TaMo3S8 (space group P-6m2), uniaxially strained by +1.5% along [0001]
functional: PBE+D3(BJ)
cell volume per atom: 17.9 A^3/atom

Ga4PN3 (space group P-43m)
functional: PET-OMAD-S (machine-learned potential)
cell volume per atom: 13.3 A^3/atom

GaAlNP (space group R3m), at 5 GPa
functional: PBEsol
cell volume per atom: 14.5 A^3/atom

ScMn6Ge6 (space group P6/mmm), uniaxially strained by +3% along [1-100]
functional: PET-OMat-S (machine-learned potential)
cell volume per atom: 14.5 A^3/atom
experiment: unstrained ScMn6Ge6 (P6/mmm): volume = 14.33 Å³/atom (diffraction)

PrCu3C2 (space group P6/mmm)
functional: PET-OMat-S (machine-learned potential)
cell volume per atom: 12.2 A^3/atom

GeSi5 (space group P3m1)
functional: PBE
cell volume per atom: 20.9 A^3/atom

GaInAsSb (space group R3m)
functional: PET-OMAD-S (machine-learned potential)
cell volume per atom: 28.6 A^3/atom

ZrNbN2 (space group P3m1)
functional: PET-MAD-S 1.6 (machine-learned potential)
cell volume per atom: 11.5 A^3/atom

Ti3C2F (space group P-4m2)
functional: PBE
cell volume per atom: 11.7 A^3/atom

Sn2GeSiO8 (space group Pm), under biaxial strain of -1.5% in the (001) plane
functional: SevenNet-l3i5 (machine-learned potential)
cell volume per atom: 10.5 A^3/atom

GdNi9Pb2 (space group P4/mbm)
functional: PBE+U
cell volume per atom: 14.2 A^3/atom

VSi (space group F-43m)
functional: MACE-MPA-0 (machine-learned potential)
cell volume per atom: 22.4 A^3/atom

ZrNbO4 (space group P4/mmm)
functional: r2SCAN
cell volume per atom: 10.6 A^3/atom

Li2BiSbO6 (space group P4/m), under 3 GPa
functional: PBE
cell volume per atom: 12.1 A^3/atom

CoCu3 (space group P63/mmc)
functional: EAM (force field)
cell volume per atom: 11.8 A^3/atom

zinc-blende SiGe (space group F-43m)
functional: PBEsol
cell volume per atom: 21.2 A^3/atom